DFT results

We ran DFT-HSE06 on trigonal ordered Cd$_{0.75}$Zn$_{0.25}$Se$_{0.75}$Te$_{0.25}$ (#156) and found that its calculated energy gap is 1.44 eV.
We ran DFT-HSE06 on WMo3Te8 (Imm2) and found that its calculated energy gap is 1.20 eV.
We ran optB88-vdW on Pb6CdSe7 (I4/mmm) (+0.5% biaxial strain in the (110) plane) and found that its calculated energy gap is 0.58 eV.
We ran DFT-PBEsol on monoclinic ordered Al$_{0.5}$Ga$_{1.5}$Se$_3$ (#8) and found that its calculated energy gap is 1.77 eV.
We ran rev-vdW-DF2 on rhombohedral BN (uniaxially strained by +1.5% along [11-20]) and found that its calculated energy gap is 3.98 eV. Experiment gives unstrained BN (3-layer polytype, R3m) an optical gap of 5.95 eV (8 K, micro-photoluminescence).
We ran DD-PBE0 on tetragonal ordered Sc$_{0.5}$Al$_{0.5}$N (#123) (P = 2 GPa) and found that its calculated energy gap is 1.36 eV.
When Ba3B2Hf3O12 (P-62m) is calculated with DSH, the calculated energy gap is 6.74 eV.
We ran PBEsol+D3 on cubic AlN (#216) (P = 4 GPa) and found that its calculated energy gap is 3.17 eV. In experiments on AlN (zinc blende, F-43m) at ambient pressure, the band gap is 5.34 eV (indirect).
We ran HSE12s on orthorhombic TiTaSi$_4$ (#22) and found that its calculated energy gap is 0.00 eV.
We ran DFT-HSE06 on rhombohedral ordered In$_{0.8}$Ga$_{0.2}$P$_{0.2}$As$_{0.8}$ (#160) (under biaxial strain of +4.5% in the (0001) plane) and found that its calculated energy gap is 0.24 eV.
We ran r2SCANh+SOC on orthorhombic Sr$_3$AsSb (#59) and found that its calculated energy gap is 1.57 eV.
We ran DFT-HSE06 on tetragonal ordered Cs$_{0.5}$Rb$_{0.5}$CdP (#99) and found that its calculated energy gap is 1.23 eV.